Calculated properties

Task: estimate the DFT (PBE) result for Li2BeB (space group P21/m).
Answer: calculated bandgap energy 0.0 eV

Task: estimate the r2SCAN+rVV10 result for the Hg-Zn compound HgZn2 (space group P6/mmm, No. 191).
Answer: density ρ 10.22 g/cm^3, E_hull (compound itself excluded from the hull) 184 meV per atom, cohesive energy 1.19 eV atom⁻¹ and N(E_F) 0.26 per eV per atom

Task: estimate the anisotropic Eliashberg theory in PBEsol result for the La-In compound LaIn2 (space group Imma, No. 74).
Answer: critical temperature within the anisotropic Migdal–Eliashberg formalism 0.4 K

Q: What does hybrid DFT (HSE06) give for zirconium orthogermanate (ZrGeO4) (space group I4_1md, No. 109)?
A: The calculated minimum vertical gap between the valence and conduction bands is 3.79 eV.

Q: What does DFT (r2SCAN) give for TlSe-type thallium indium sulfide?
A: The m*_DOS,e is 0.43 m_0, the electron effective mass in the lightest direction is 0.26 m_0, the m*_e along the heaviest axis is 0.58 m_0, the splitting between the lowest and next conduction bands at the conduction band minimum is 2.13 eV, the hole DOS mass is 0.79 m_0 and the hole effective mass in the lightest direction is 0.48 m_0.

Q: What does hybrid DFT (HSE06) give for RbBiO2 (space group C2/c)?
A: The calculated bandgap energy is 3.2 eV.

Task: estimate the DFT (r2SCAN) result for LiMgF3 (lithium magnesium fluoride) (space group Pna2_1, No. 33).
Answer: E_hull (compound itself excluded from the hull) 36 meV per atom

Task: estimate the linear response in PBEsol result for SrPtAs (strontium platinum arsenide) (space group I4_1md, No. 109).
Answer: electron-phonon coupling strength 0.45

Q: What does optB86b-vdW give for germanium diarsenide (GeAs2) (space group Pmc2_1, No. 26)?
A: The total magnetic moment per atom is 0.0 μB/atom.

Task: estimate the DFT (r2SCAN) result for Sc2NCl (space group R-3m, No. 166).
Answer: heat of formation -1.8 eV atom⁻¹

Task: estimate the DFT (r2SCAN) result for AlHS2 (space group Pmn2_1, No. 31).
Answer: total magnetic moment per atom 0.0 μB/atom

Q: What does r2SCAN+rVV10 give for LiAgMgI4 (lithium silver magnesium iodide) (space group I-4, No. 82)?
A: The volume per atom is 36 Å³ per atom.

Task: estimate the DFT (r2SCAN) result for the Sc-Co-In compound Sc2Co2In (space group P4/mbm, No. 127).
Answer: heat of formation -0.3 eV atom⁻¹

Q: What does DFT (r2SCAN) give for caesium hexafluorogermanate (Cs2GeF6) (space group P-3m1, No. 164)?
A: The calculated bandgap energy is 7.3 eV.

Task: estimate the DFT (r2SCAN) result for Fe3RuN (space group Pm-3m).
Answer: √⟨v_F²⟩ 2.72 10⁵ m/s and ω_p↑² − ω_p↓² (↑ majority spin, ↓ minority spin) 4.8 eV²

Task: estimate the DFT (r2SCAN) result for NbTiPS (space group P3m1, No. 156).
Answer: density ρ 5.46 g/cm^3, E_hull (compound itself excluded from the hull) 67 meV per atom, cohesive energy 5.68 eV atom⁻¹ and N(E_F) 0.21 per eV per atom

Q: What does DFT (r2SCAN) give for PdRhO2 (palladium rhodium oxide) (space group P6_3/mmc, No. 194)?
A: The r2SCAN resistivity of a square wire of width 8 nm at 300 K is 17.5 μΩ·cm.

Task: estimate the r2SCAN, on the structure from HSE06 result for Rb2NaScB2O6 (space group P-3m1, No. 164).
Answer: electronic contribution to the dielectric constant (r2SCAN) 3.01

Task: estimate the DFT (r2SCAN) result for ZnSi2As2 (space group P222_1, No. 17).
Answer: volume per atom 22 Å³ per atom

Q: What does DFT (PBE) give for WFeP (tungsten iron phosphide) (space group Pnma, No. 62)?
A: The density ρ is 12.33 g/cm^3, the E_hull (compound itself excluded from the hull) is -35 meV per atom, the cohesive energy is 6.05 eV atom⁻¹ and the N(E_F) is 0.77 per eV per atom.

Q: What does BSE on r2SCAN give for arsenic trihydroxide (H3AsO3) (space group R3c, No. 161)?
A: The O K-edge XLD is 2.972 Mb and the redshift of the first oxygen K-edge peak from the conduction band onset by the Bethe-Salpeter equation is 3.2 eV.

Q: What does the Bethe-Salpeter equation (on r2SCAN's bands) give for VNa3OS3 (space group R3m, No. 160) (gap: G0W0)?
A: The S_1 exciton binding energy (BSE) is 0.485 eV, the first bright exciton energy above S_1 is 0.000 meV, the splitting between the lowest singlet and the first non-dark singlet is 0.000 meV, the total oscillator strength of the first bright excitonic transition is 0.85 per nm³, the oscillator strength of the first bright exciton along its strongest polarization direction is 1.3 per nm³ and the energy of the lowest singlet exciton relative to the lowest triplet is 184.6 meV.

Q: What does DFT (r2SCAN) give for SrCa3Pd (space group Aem2)?
A: The total magnetic moment per atom is 0.0 μB/atom.

Task: estimate the DFT (r2SCAN) result for the Ba-Ag-Sn compound BaAg3Sn (space group I4mm, No. 107).
Answer: volume per atom 26 Å³ per atom

Q: What does DFT (r2SCAN) give for strontium hydroxide fluoride (Sr(OH)F) (space group Pmn2_1, No. 31) (remark: without LO-TO splitting)?
A: The highest Γ-point phonon frequency is 3620 cm^-1.

Q: What does DFT (r2SCAN) give for BaMgGe4 (barium magnesium germanide) (space group P6/mmm, No. 191)?
A: The total magnetic moment per atom is 0.0 μB/atom.

Task: estimate the r2SCAN, of the electrons alone, at long wavelengths result for La2Zr3O9 (space group P-1).
Answer: RI 2.158 and n_max − n_min 0.035

Q: What does an independent-particle absorption spectrum (r2SCAN+rVV10, shifted to HSE06's gap) give for LiGaCl4 (space group I-4) (gap: HSE06, wavelength: 589, thickness: 500)?
A: The calculated energy of the absorption threshold above the fundamental gap is 0.02 eV, the index of refraction at 589 nm is 1.69 and the birefringence at 589 nm is 0.002.

Q: What does PBEsol, at 300 K with vibrations give for delta-yttrium(II) hydride (space group Fm-3m, No. 225)?
A: The vibrationally corrected PBEsol equilibrium volume at 300 K is 11.74 Å³ per atom.
As measured, YH2 (Fm-3m) has a volume of 12.02 Å³/atom (diffraction).

Task: estimate the DD-r2SCANH with spin-orbit coupling result for Ba9V2O24P4 (space group P-3m1, No. 164).
Answer: calculated bandgap energy 7.1 eV

Task: estimate the the Bethe-Salpeter equation (on r2SCAN's bands) result for Ac2SrS2F4 (space group I4/mmm, No. 139).
Answer: S_1 exciton binding energy (BSE) 0.415 eV and energy of the lowest singlet exciton relative to the lowest triplet 55.8 meV

Q: What does DFT (PBE) give for ThIrC (thorium iridium carbide) (space group P4_2/mmc, No. 131)?
A: The heat of formation is -0.5 eV atom⁻¹.